La₄Ti₃O₁₂ (P1̄, #2); r²SCAN; V/N: 13.1 Å³ per atom [observed: La4Ti3O12 (R-3): volume 12.33 Å³/atom (diffraction)]
FeCu₂Al₂ (I4/mmm, #139); r²SCAN; V/N: 12.1 Å³ per atom
Sr₄Ta₂O₉ (P3̄c1, #165); HSE; V/N: 15.3 Å³ per atom
TiFeOs₂Al₂ (P3̄m1, #164); r²SCAN; heat of formation: -0.51 eV per atom